Calculated properties

Task: estimate the HSE06+D3 result for MnS₆F₂ (C2/m, no. 12) (remark: not the ground state).
Answer: V/N 19.4 Å^3/atom

Q: What does PBEsol give for a Si₄C(101) slab (I4₁/amd, no. 141) (d_slab = 10.4 Å)?
A: The surface energy per unit area is 1.11 J m⁻².

Task: estimate the HISS result for Cu substituting for Mg in wolframite-type MgWO4 (P2/c) (12.5% Cu).
Answer: theoretical width of the largest electronic gap close to EF 4.555 eV, theoretical occupied-unoccupied gap 4.555 eV, total magnetic moment per cell 1 Bohr magnetons and largest single-site spin moment (m_max) 0.838 Bohr magnetons
In experiments on MgWO4 (P2/c), the optical gap is 4.17 eV (at an unstated temperature, by ultraviolet–visible spectroscopy, on a sample made by solid-state reaction).

Task: estimate the rVV10 result for the point defect Bi_Nb in NbHfTe₄ (P3̄m1, no. 164) (1/4 substitution).
Answer: density of states within about 0.4 eV of the Fermi energy 0.479 states/eV per atom

Q: What does SevenNet-0 (machine-learned potential) give for Fe10CoNi (P-1)?
A: The E_form is -0.05 eV per atom.

Q: What does r2SCAN+D3(BJ) give for the point defect V_Se (q = 0) (site 2 of 4) in Ga₈TeSe₄S₃ (P3m1, no. 156) (48 atoms per supercell, pure elements as reference)?
A: The formation energy is 3.20 eV.

Q: What does HISS give for the point defect Ir_Sn in yuanjiangite (SnAu) (1/16 substitution)?
A: The density of states within about 0.4 eV of the Fermi energy is 0.322 states/eV per atom.

Task: estimate the LDA result for the (001) surface of KFeCl4 (P21/c) (4.9 Å film) (remark: doubtful: it includes the strain energy of another functional's geometry).
Answer: surface energy per unit area 0.11 J m⁻²

Q: What does PBEsol give for PdAuSnSb (P3m1)?
A: The bulk modulus K is 106 GPa.

Q: What does r2SCAN+D3(BJ) give for a pseudobrookite-type TiSc₂O₅(001) slab (d_slab = 15.0 Å)?
A: The electron affinity χ is 4.08 eV.

Task: estimate the HSE06+D3(BJ) result for V₃TaTe₈ (P6̄m2, no. 187).
Answer: density of states within about 0.4 eV of the Fermi energy 0.306 states/eV per atom, spin polarisation near the Fermi level 22.76 % and largest single-site spin moment (m_max) 1.705 Bohr magnetons

Q: What does HSE06 give for Ni₃ZrHf (Cmc2₁, no. 36)?
A: The theoretical electronic band gap is 0.00 eV.